Within r2SCAN, MoLa2O6 (I41/acd, no. 142) is found to have a unit cell dimension a of 5.800 Å and a cell parameter along the c axis of 32.12 Å.
Within HSE06, Sr substituting for Ba (10-fold site) in Ba4OBr6 (P63mc) (1 in 16) is found to have a unit cell dimension a of 10.38 Å, a cell parameter along the c axis of 7.974 Å, an average distance from the impurity site to its closest neighbour of 2.391 Å and a per-atom volume change ΔV/V_0 of -0.622 %.
Within r2SCAN, Y2Rh3Au (R-3m) is found to have a unit cell dimension a of 5.388 Å and a cell parameter along the c axis of 13.07 Å.
Within HSE06, Cd4ZnSTe4 (R3m) is found to have a unit cell dimension a of 4.483 Å, a cell parameter along the c axis of 55.11 Å, a calculated density of 5.492 g/cm3, a mean nearest-neighbor separation of 2.699 Å and a closest atom–atom distance of 2.543 Å.
An In substitutional on Zn in ZnCu2Au (P4/mmm, no. 123) (1 in 8) was studied in r2SCAN, where its unit cell dimension a equals 3.837 Å, its cell parameter along the c axis equals 3.742 Å, its ⟨d_NN⟩ (dopant site, 12-fold coordination) equals 2.758 Å and its per-atom volume change ΔV/V_0 equals 1.771 %.
Sc substituting for Y in Y2Co3Ge (R-3m) (1 in 8) was studied in r2SCAN, where its unit cell dimension a equals 5.215 Å, its cell parameter along the c axis equals 11.66 Å, its ⟨d_NN⟩ (dopant site, 16-fold coordination) equals 2.964 Å and its per-atom volume change ΔV/V_0 equals -1.326 %.
Within r2SCAN, an Au substitutional on Cu (site 1 of 2) in Cu3CoSc4 (P4/mmm, no. 123) (1 in 12) is found to have a unit cell dimension a of 3.211 Å, a cell parameter along the c axis of 13.04 Å, a ⟨d_NN⟩ (dopant site, 8-fold coordination) of 2.849 Å and a per-atom volume change ΔV/V_0 of 0.994 %.
Within r2SCAN, a P substitutional on Se (site 2 of 3) in ordered BaSe1.5S0.5 (P1, no. 1) (1 in 18) is found to have a unit cell dimension a of 4.911 Å, a b of 5.424 Å, a cell parameter along the c axis of 8.597 Å, a ⟨d_NN⟩ (dopant site, 2-fold coordination) of 2.231 Å and a per-atom volume change ΔV/V_0 of 0.223 %.
Within r2SCAN, Al9Ni2 (P21/c, no. 14) is found to have a unit cell dimension a of 6.157 Å, a b of 6.205 Å and a cell parameter along the c axis of 8.614 Å.
Within r2SCAN, a Cd substitutional on Ga in GaZnMg6 (Amm2, no. 38) (1 in 8) is found to have a unit cell dimension a of 4.892 Å, a b of 6.319 Å, a cell parameter along the c axis of 10.48 Å, a ⟨d_NN⟩ (dopant site, 12-fold coordination) of 3.092 Å and a per-atom volume change ΔV/V_0 of 0.400 %.
Within r2SCAN, CuIrBa2 (R3m, no. 160) is found to have a unit cell dimension a of 4.394 Å, a cell parameter along the c axis of 25.35 Å, a calculated density of 6.232 g/cm3, a mean nearest-neighbor separation of 2.889 Å and an average nearest-neighbor distance around Cu (CN = 3) of 2.537 Å.
Within PBEsol, a S substitutional on N (next to 3 V and 3 Zr) in VTi2Zr2N5 (R3m, no. 160) (1 in 20) is found to have a unit cell dimension a of 3.085 Å, a cell parameter along the c axis of 37.80 Å, a ⟨d_NN⟩ (dopant site, 6-fold coordination) of 2.403 Å and a per-atom volume change ΔV/V_0 of 2.692 %.
CoPd2Cu3Sn2 (Pmmm) was studied in PBEsol, where its unit cell dimension a equals 3.830 Å, its b equals 3.829 Å, its cell parameter along the c axis equals 7.715 Å, its calculated density equals 10.27 g/cm3, its mean nearest-neighbor separation equals 2.700 Å and its average nearest-neighbor distance around Co (CN = 12) equals 2.713 Å.
Au substituting for Ni (16-fold site) in NbNi5 (F-43m) (5% Au) was studied in r2SCAN, where its unit cell dimension a equals 6.569 Å, its ⟨d_NN⟩ (dopant site, 16-fold coordination) equals 2.789 Å and its per-atom volume change ΔV/V_0 equals 1.855 %.
An O substitutional on N in ZrSc8N6 (R-3, no. 148) (16.7% O) was studied in r2SCAN, where its unit cell dimension a equals 5.573 Å, its cell parameter along the c axis equals 23.66 Å, its ⟨d_NN⟩ (dopant site, 6-fold coordination) equals 2.263 Å and its per-atom volume change ΔV/V_0 equals -0.574 %.
Within r2SCAN, a N substitutional on O (next to 2 Al and 1 As) in AlAsO4 (Cmmm, no. 65) (1 in 32) is found to have a unit cell dimension a of 6.007 Å, a b of 6.336 Å, a cell parameter along the c axis of 2.835 Å, a ⟨d_NN⟩ (dopant site, 3-fold coordination) of 1.876 Å and a per-atom volume change ΔV/V_0 of 0.479 %.
Within r2SCAN, Pt substituting for Fe in YFe2SiP (I4mm) (1 in 10) is found to have a unit cell dimension a of 3.886 Å, a cell parameter along the c axis of 9.505 Å, a ⟨d_NN⟩ (dopant site, 4-fold coordination) of 2.374 Å and a per-atom volume change ΔV/V_0 of 1.575 %.
PdTe2 (P-3m1) was studied in r2SCAN, where its unit cell dimension a equals 4.066 Å and its cell parameter along the c axis equals 5.261 Å. Experimentally, it has a = 4.037, c = 5.126 Å (Cd(OH)2 type, 293 K, X-ray powder diffraction).
Within r2SCAN+D3(BJ), Sn substituting for Ga (site 3 of 7) in InGa7Te3Se5 (P3m1) (1 in 21) is found to have a unit cell dimension a of 3.926 Å, a cell parameter along the c axis of 33.08 Å, a ⟨d_NN⟩ (dopant site, 4-fold coordination) of 2.792 Å and a per-atom volume change ΔV/V_0 of 0.826 %.
A Pb substitutional on Ga (3-fold site) in Ga5InSr3Ba2 (P-6m2, no. 187) (1 in 20) was studied in r2SCAN, where its unit cell dimension a equals 5.919 Å, its cell parameter along the c axis equals 10.79 Å, its ⟨d_NN⟩ (dopant site, 3-fold coordination) equals 2.896 Å and its per-atom volume change ΔV/V_0 equals 0.901 %.
A Hf substitutional on Ga in GaS (R-3m, no. 166) (1 in 14) was studied in r2SCAN+D3(BJ), where its unit cell dimension a equals 3.637 Å, its cell parameter along the c axis equals 22.45 Å, its ⟨d_NN⟩ (dopant site, 4-fold coordination) equals 2.495 Å and its per-atom volume change ΔV/V_0 equals -0.675 %.
Within r2SCAN, Al3Pd2Co (P4/mmm, no. 123) is found to have a unit cell dimension a of 2.930 Å, a cell parameter along the c axis of 9.294 Å, a calculated density of 7.339 g/cm3, a mean nearest-neighbor separation of 2.562 Å and a closest atom–atom distance of 2.479 Å.
Zn3MgS2Se2 (P3m1, no. 156) was studied in r2SCAN, where its unit cell dimension a equals 3.952 Å and its cell parameter along the c axis equals 25.92 Å.
Within r2SCAN, TaTe4 (C2/c, no. 15) is found to have a unit cell dimension a of 9.352 Å, a b of 9.370 Å and a cell parameter along the c axis of 6.928 Å.
Within PBEsol, CoFe4 (P-3m1, no. 164) is found to have a unit cell dimension a of 2.428 Å, a cell parameter along the c axis of 19.25 Å, a calculated density of 9.540 g/cm3, a mean nearest-neighbor separation of 2.368 Å and a closest atom–atom distance of 2.343 Å.
Within PBEsol, P substituting for O (site 2 of 4) in SrAl2O4 (P63) (1 in 24) is found to have a unit cell dimension a of 8.982 Å, a cell parameter along the c axis of 8.398 Å, a ⟨d_NN⟩ (dopant site, 2-fold coordination) of 2.305 Å and a per-atom volume change ΔV/V_0 of 1.955 %.
An Ir substitutional on Hf in Hf2S (P63/mmc, no. 194) (1 in 16) was studied in r2SCAN, where its unit cell dimension a equals 3.373 Å, its cell parameter along the c axis equals 11.78 Å, its ⟨d_NN⟩ (dopant site, 3-fold coordination) equals 2.564 Å and its per-atom volume change ΔV/V_0 equals -0.190 %.
Within r2SCAN, Ba4Ga2O (P21/m) is found to have a unit cell dimension a of 8.102 Å, a b of 7.447 Å and a cell parameter along the c axis of 8.863 Å.
orthorhombic SnAg3 was studied in r2SCAN, where its unit cell dimension a equals 4.822 Å, its b equals 6.007 Å, its cell parameter along the c axis equals 5.205 Å, its calculated density equals 9.744 g/cm3, its mean nearest-neighbor separation equals 2.956 Å and its closest atom–atom distance equals 2.949 Å. Experiment gives it a = 4.78, b = 5.968, c = 5.184 Å (diffraction, on the paper's own axes) and a density of 9.93 g/cm³ (Cu3Ti type (oP8)).
Within PBEsol, ZrVMn4 (F-43m) is found to have a unit cell dimension a of 6.722 Å.
Sn5Ge7 (Cm, no. 8) was studied in r2SCAN, where its unit cell dimension a equals 22.19 Å, its b equals 4.266 Å and its cell parameter along the c axis equals 7.036 Å.
La4Sr3O9 (R3, no. 146) was studied in r2SCAN, where its unit cell dimension a equals 6.197 Å and its cell parameter along the c axis equals 26.86 Å.